Simulation summary

Compound	Space group	System	expt.	Method	Remark	Highest phonon wavenumber at q = 0 (without LO–TO splitting) [cm⁻¹]
rhombohedral In$_{3}$C$_{2}$	R$\bar{3}$m	-	-	PET-OMAD-S (machine-learned potential)	without LO-TO splitting	368
CuNiO2	C2/m	+0.5% biaxial strain in the (001) plane	-	DFT-r2SCAN	doubtful; without LO-TO splitting	545
IrSbTe	P213	-	-	PET-OMAD-S (machine-learned potential)	without LO-TO splitting	199
rhombohedral ordered Ga$_{0.4}$Al$_{0.6}$P$_{0.4}$Sb$_{0.6}$	R3m	-	-	SOGGA	without LO-TO splitting	374
TiS	P-6m2	+2.25% shear strain between [1-100] and [0001]	-	DFT-PBEsol	without LO-TO splitting	397
trigonal ordered Cs$_{0.5}$Na$_{2.5}$Bi	P3m1	-	-	DFT-r2SCAN	without LO-TO splitting	199
cubic Co$_{3}$InN	Pm$\bar{3}$m	-	-	DFT-HSE06	doubtful; without LO-TO splitting	581
tetragonal W$_{2}$GaP	P4mm	-	-	DFT-HSE06	without LO-TO splitting	325
triclinic SeTe$_{2}$	P1	-	-	r²SCAN+D3(BJ)	without LO-TO splitting	176
trigonal Ba$_{2}$SrAs$_{2}$	P$\bar{3}$m1	-0.75% biaxial strain in the (0001) plane	-	DFT-r2SCAN	without LO-TO splitting	147
orthorhombic Hf$_{2}$WN	Immm	-	-	N12	without LO-TO splitting	748
TiZrCrMo3	R3m	-	-	DFT-PBEsol	without LO-TO splitting	360
rhombohedral ordered Cd$_{0.6}$Zn$_{0.4}$S$_{0.8}$Se$_{0.2}$	R3m	-1% uniaxial strain along [11-20]	-	MACE-MPA-0 (machine-learned potential)	without LO-TO splitting	307
orthorhombic ordered In$_{0.6}$Al$_{0.4}$P$_{0.8}$Sb$_{0.2}$	Imm2	+0.8% uniaxial strain along [100]	-	DFT-r2SCAN	without LO-TO splitting	407
rhombohedral Zr$_{3}$V$_{3}$N$_{4}$	R32	-	-	PET-OMAD-S (machine-learned potential)	without LO-TO splitting	694
β-cristobalite SiO2	I-42d	+1.5% biaxial strain in the (110) plane	unstrained SiO2 (rutile (stishovite), P42/mnm): highest zone-centre phonon = 967 cm⁻¹ (Raman scattering)	non-SCC DFTB (tight binding)	without LO-TO splitting	1178
Ag2HgSnTe4	I-42m	-	-	DFT-PBEsol	without LO-TO splitting	178
hexagonal ordered Cs$_{0.5}$Rb$_{0.5}$LuO$_{2}$	P$\bar{6}$m2	-	-	MACE-MPA-0 (machine-learned potential)	without LO-TO splitting	500
Ru2Al3	I4/mmm	-2% uniaxial strain along [100]	-	DFT-HSE06	without LO-TO splitting	419
Hg4Se2STe	Pm	-	-	DFT-PBEsol	without LO-TO splitting	242
monoclinic CaGe$_{3}$S$_{4}$	Pm	+2.4% biaxial strain in the (010) plane, other dimensions held	-	r²SCAN+rVV10	doubtful: this method may have relaxed the cell to another structure than the given one; without LO-TO splitting	334
In3AlN4	P-43m	-	-	DFT-PBEsol	without LO-TO splitting	631
hexagonal sodium hexafluorohafnate	P$\bar{6}$2m	-	-	r²SCAN+D3(BJ)-ATM	without LO-TO splitting	523
Pt2Mo-type VNi$_{2}$	-	-	-	MACE-MPA-0 (machine-learned potential)	without LO-TO splitting	236